[PET-MAD-S 1.6+D3(BJ) (machine-learned potential)] cubic SrSnO3, -1% uniaxial strain along [001]: volume = 13.2 Å³ per atom [lab value: unstrained SrSnO3 (Pnma): volume = 13.07 Å³/atom (diffraction)]
[PET-OMat-S+D3(BJ) (machine-learned potential)] YInGeSiO7 (P1, #1), -1% biaxial strain in the (001) plane: volume = 13.0 Å³ per atom
[LDA] gallium aluminum arsenide (GaAl3As4) (P-4m2, #115): volume = 22.3 Å³ per atom
[PBE] hafnium tungsten nitride (HfW2N3) (P2/m, #10), at 10 GPa: volume = 10.4 Å³ per atom
[PBE] intermetallic Ag3Cu2In (P-6m2, #187): volume = 17.0 Å³ per atom
[CHGNet 0.3.0 (machine-learned potential)] Cs2PtI6 (Fm-3m): volume = 44.9 Å³ per atom [lab value: volume = 38.59 Å³/atom (diffraction)]
[PET-OMat-S (machine-learned potential)] cadmium mercury zinc selenide (Cd3Hg3Zn2Se8) (Cmm2, #35): volume = 28.5 Å³ per atom
[PET-OMat-S (machine-learned potential)] intermetallic Be12V (I4/mmm, #139), +0.5% biaxial strain in the (001) plane: volume = 8.4 Å³ per atom